Computed values

Cd2Zn2SeS3 [C2] / BEEF-vdW / directionally averaged hole effective mass (harmonic mean): 0.318 m_e
Sc₂Cu₂S₂TeSe [Cm, No. 8] / optB88-vdW (remark: doubtful: it includes the strain energy of another functional's geometry) / mixing energy relative to ScCuSSe and ScCuSTe in the C2/m structure: 11.40 meV atom⁻¹
MgZr₂Ti [P4/mmm, No. 123] / HISS+SOC / lowest q = 0 optical phonon frequency ν_opt (minus sign if imaginary): 118.2 cm^-1
NaLiCdSiS₂Se₂ [P1, No. 1] / r²SCAN (remark: doubtful) / directionally averaged hole effective mass (harmonic mean): 1.250 m_e
SrCaPt₂Ge₆ [Amm2, No. 38], fixed BaSrPt₂Ge₆ cell / HSE06 / calculated energy gap: 0.00 eV
rhombohedral WS₂ / HSEsol / calculated lowest direct bandgap: 2.420 eV; vs experiment: smallest direct gap 2.06 eV (3R, 77 K, A exciton transition energy, exciton binding not added)
HfGa₂Al [I4/mmm, No. 139], fixed TaGa₂Al cell / r²SCAN / average nearest-neighbour interatomic distance: 2.693 Å / ⟨d⟩ from the Hf site to its 12 NNs: 2.804 Å
HfAgZn [P4/nmm, No. 129] / PBEsol / lowest q = 0 optical phonon frequency ν_opt (minus sign if imaginary): 73.71 cm^-1 / phonon-limited basal-plane resistivity at 300 K: 23.48 micro-ohm cm / 300 K lattice-scattering resistivity along c: 24.31 micro-ohm cm / λ: 0.419 / electronic MFP λe (T = 300 K): 6.049 nm
Ba₃Ca [Pm3̄m, No. 221] / HSE06 / average volume per atom: 62.1 Å³/atom
MgGeP₂ [I4̄2d, No. 122], uniaxial strain ∥ [001]: +2.4% / r²SCAN / average lateral strain: -0.839 %
MgCoGa [I4mm, No. 107], fixed MgRuGa cell / r²SCAN / magnetization M: 0.30 μB/atom
CaCu₂Se₂ [C2/m, No. 12] / HSE06 / calculated energy gap: 1.83 eV
LaYPt2 [Amm2], +0.8% biaxial strain in the (001) plane / r²SCAN / near-Fermi-level density of states (DOS, window half-width ≈ 0.2 eV): 0.642 states/eV per atom / mean Fermi speed: 4.932 10⁵ m/s / elastic strain energy: 1.197 meV atom⁻¹ / mean in-plane stress σ∥ (positive = tensile): 1.014 GPa
B2 NiAl / HSE06 / calculated energy gap: 0.00 eV; vs experiment: band gap 0 eV (CsCl structure, metallic, no gap)
InAlPSb [Pmm2] / AM05 / calculated lowest direct bandgap: 0.340 eV
Ti₂W₂C₃ [Imm2, No. 44] / r²SCAN / formation energy from the elements: -0.53 eV atom⁻¹
Sr₃Ga₃Ge₂SbO₁₄ [P321, No. 150], biaxially strained by +3% in the (0001) plane / evGW@r2SCAN / calculated lowest direct bandgap: 6.102 eV
B₄P₂AsSb [P3m1, No. 156] / RPA@r2SCAN / formation energy from the elements: -0.11 eV atom⁻¹
Ga₃B₄P₇ [I4̄m2, No. 119], P = 6 GPa / r2SCAN+rVV10 / average volume per atom: 14.3 Å³/atom
L12 Mn₃Ge / HSE06 (remark: doubtful; without LO-TO splitting) / highest Γ-point phonon frequency: 227 cm^-1
MgAgF₄ [P2₁/c, No. 14] / r²SCAN / average volume per atom: 12.1 Å³/atom
Al3Ga2PAs4 [Imm2] / PBEsol (remark: doubtful) / electron effective mass: 0.35 m_e
B₂S₃ [Cmc2₁, No. 36], uniaxial strain ∥ [100]: +1% / HSE12s / calculated energy gap: 3.18 eV; vs experiment: unstrained B2S3 (phase not stated): band gap 3.7 eV
β-HgS, uniaxial strain ∥ [001]: -1% / BLYP / average volume per atom: 29.0 Å³/atom; vs experiment: unstrained HgS (F-43m): volume 25.05 Å³/atom (diffraction)
half-Heusler TiNiSn [F-43m] / PBEsol / formation energy from the elements: -0.59 eV atom⁻¹
BaScCu₂Ge₂ [P3̄m1, No. 164] / LDA / formation energy from the elements: -0.60 eV atom⁻¹
BaZn₃In [I4mm, No. 107] / LDA / formation energy from the elements: -0.23 eV atom⁻¹
MoN2 [P-6m2] / PET-MAD-S 1.6 (machine-learned potential) / average volume per atom: 9.3 Å³/atom
InB₄N₅ [Imm2, No. 44], P = 1.5 GPa / PBEsol / calculated lowest direct bandgap: 2.192 eV
Nb₂Ga [I4/mmm, No. 139] / r²SCAN / formation energy from the elements: -0.24 eV atom⁻¹
beta-SrCN₂ / PBEsol (remark: doubtful) / average lattice thermal conductivity at 300 K: 9.406 W m-1 K-1 / phonon thermal conductivity κph in the plane normal to c at 300 K: 9.090 W m-1 K-1 / phonon thermal conductivity along the c-axis at 300 K: 10.04 W m-1 K-1 / directionally averaged lattice thermal conductivity at 300 K without isotope scattering: 9.440 W m-1 K-1
PdPt₅ [C2/m, No. 12] / r²SCAN / average volume per atom: 15.2 Å³/atom